Simulation summary

Crystal, Symmetry, Case, experiment, Method, Remark, Result
Zr3HfC4, "P4/mmm, no. 123", "under biaxial strain of +1% in the (001) plane, other dimensions fixed", -, DFT-PBEsol, -, average nearest-neighbor distance 2.320 Å; shortest C nearest-neighbour distance 2.309 Å; maximum distance from C to its first-shell neighbors 2.351 Å
AlInSe3, "R32, no. 155", -, -, DFT-PBE, -, calculated E_g 0.0 eV
IrTaO4, "Pmmm, no. 47", -, -, DFT (LDA), -, DOS within ~0.4 eV of E_F 0.382 states/eV per atom
InSc3YN5, "Cm, no. 8", "ε_[010] = +3.6%, uniaxial", -, DFT-PBE, -, electron effective mass m* 0.41 m0
ferroelectric lithium metatantalate, "R3c, no. 161", -0.5% equibiaxial strain in (0001), unstrained LiTaO3 (R3c): smallest direct gap = 4.9 eV (298 K), PBE0@PBE, -, calculated direct band gap 6.294 eV
MoWN2, "Pmm2, no. 25", -, -, DFT-PBE, -, DOS within ~0.2 eV of E_F 0.533 states/eV per atom; average Fermi velocity 5.353 10⁵ m/s
Zn3SiO5, "P4/nmm, no. 129", +0.5% equibiaxial strain in (001), -, DFT-PBE, -, a 6.498 Å; c-axis lattice parameter 4.712 Å; ρ 5.077 g/cm3; average nearest-neighbor distance 1.813 Å; shortest Zn nearest-neighbour distance 1.914 Å; maximum distance from Zn to its first-shell neighbors 2.396 Å
BiNa2SbO6, "R3, no. 146", -1% equibiaxial strain in (0001), -, SCAN, doubtful: the cell isn't fully relaxed, calculated direct band gap 2.296 eV
PtRu3GeSi3, Pm, -, -, DFT-PBEsol, -, mean atomic volume 14 Å3/atom
ZnMgGe2O6, "R3, no. 146", -, -, DFT-PBEsol, without LO-TO splitting, highest phonon wavenumber at q = 0 (without LO–TO splitting) 681 cm^-1
GeGa2S4, I-4m2, on the lattice of GeSb2S4, -, DFT (LDA), -, calculated E_g 0.0 eV
Sn2Cu3Ni3, "Amm2, no. 38", +2.4% equibiaxial strain in (001), -, MACE-MPA-0 (machine-learned potential), -, mean atomic volume 14 Å3/atom
NaTaO3, R-3, -, "NaTaO3 (orthorhombic perovskite, Pnma): formation enthalpy = -1378 kJ/mol, or -2.856 eV/atom (powder, 298 K, oxide melt solution calorimetry with thermochemical cycle)", SevenNet-l3i5 (machine-learned potential), -, ΔH_f -2.6 eV/atom
Li4SiGeO6, "Cm, no. 8", "ε_[001] = +2.4%, uniaxial", -, DFT-PBEsol, -, a 5.391 Å; cell length b 9.451 Å; c-axis lattice parameter 4.873 Å; ρ 3.003 g/cm3; average nearest-neighbor distance 1.758 Å; shortest Si nearest-neighbour distance 1.610 Å
MoW2N3, "P3m1, no. 156", -2% equibiaxial strain in (0001), -, AM05, -, DOS within ~0.4 eV of E_F 0.632 states/eV per atom; half-trace of the in-plane stress tensor (compression negative) -9.811 GPa
rock-salt CaSe, Fm-3m, -0.75% uniaxial strain along [110], "unstrained CaSe (NaCl type, Fm-3m): band gap = 3.85 eV (single crystal, 2 K, indirect, X conduction band to Γ valence band)", GW (G0W0@PBE), -, calculated E_g 3.7 eV
NbLi2SbO6, "R-3, no. 148", -, -, DFT-PBE, -, mean atomic volume 11 Å3/atom
K2TeOF4, "Cmcm, no. 63", -, -, DFT-r2SCAN, -, calculated E_g 5.4 eV
Sc2Te2ClI, P3m1, -, -, PBE+D3(BJ), -, hole eff. mass (directional harmonic avg.) 0.606 m0; shear modulus (VRH average) 15.46 GPa; VRH-averaged elastic modulus E 38.36 GPa; C11 65.75 GPa; C12 16.99 GPa
MgGeCSe, R3m, -, -, DFT (LDA), -, mean atomic volume 19 Å3/atom
AlGaAsSb, "R3m, no. 160", -2% equibiaxial strain in (0001), -, PBE+D3(BJ), -, mean atomic volume 25 Å3/atom
CdS, P63mc, -0.5% biaxial strain in the (10-10) plane, unstrained CdS (F-43m): volume = 24.81 Å³/atom (diffraction), DFT-PBE, -, mean atomic volume 26 Å3/atom
Zr2TiO6, "C222, no. 21", -, -, optB88-vdW, -, mean atomic volume 23 Å3/atom
FePt3, "P4/mmm, no. 123", -, FePt3 (Pm-3m): volume = 14.42 Å³/atom (diffraction), PET-OMat-S (machine-learned potential), -, mean atomic volume 15 Å3/atom
indium(III) arsenide, -, -2.4% equibiaxial strain in (001), -, DFT (LDA), -, strain-induced change in total energy 8.029 meV/atom; half-trace of the in-plane stress tensor (compression negative) -2.021 GPa
Sn2SrAs2, "R-3m, no. 166", -, -, revPBE+D3(BJ), -, lowest ω_opt(Γ) (< 0 if imaginary) 70.83 cm^-1
GaInSe2, "P6_3mc, no. 186", -, -, PBE+D3(BJ), -, a 3.890 Å; c-axis lattice parameter 16.38 Å; ρ 5.299 g/cm3; average nearest-neighbor distance 2.569 Å
In2Na3F5, "I4/mmm, no. 139", -, -, DFT-PBEsol, -, ρ 4.338 g/cm3; average nearest-neighbor distance 2.298 Å; a 3.367 Å; c-axis lattice parameter 26.57 Å; average In-site bond length (6 nearest neighbors) 2.718 Å
GeTaVS6, -, "sheet, on the lattice of SnTaVS6", -, DFT-r2SCAN, -, EA 5.5 eV
Mg4SnSiO8, P3m1, +0.5% uniaxial strain along [0001], -, DFT-PBEsol, -, electron effective mass m* 0.41 m0
Mo2GaC MAX phase, P63/mmc, -, -, rVV10, -, DOS within ~0.2 eV of E_F 0.607 states/eV per atom
ZnHgCdTe3, "Cm, no. 8", -, -, PET-OMAD-S (machine-learned potential), without LO-TO splitting, highest phonon wavenumber at q = 0 (without LO–TO splitting) 177 cm^-1